Computed values

A Mg dopant on a Li site (4-fold site) in ordered K0.4Li0.6I [C2/m] (substituted fraction x = 1/9) was studied in rMS-RPBEl, where its total magnetization of the cell equals 0.997 μB and its highest spin moment of any atom equals 0.162 μB.
Within r2SCAN, a Te dopant on a P site in ordered GaP0.25As0.75 [P-4m2] (substituted fraction x = 1/4) (remark: doubtful) is found to have a substitution energy of 1.38 eV.
When undoped InSe (P-6m2) is measured, the band gap is 1.31 eV (4 K, near-band-edge photoluminescence peak). An Au dopant on a Se site (site 1 of 2) in epsilon-InSe [P-6m2] (substituted fraction x = 1/16) was studied in HSE06+D3(BJ) (remark: doubtful), where its theoretical widest gap in the density of states around E_F equals 0.881 eV, its total magnetization of the cell equals 0.500 μB and its highest spin moment of any atom equals 0.050 μB.
the Sc3FeGa3Sn2 (10-10) surface [P-62m] (18.0 Å thin film) was studied in PET-OMat-S (machine-learned potential), where its surface energy σ equals 0.80 J m-2.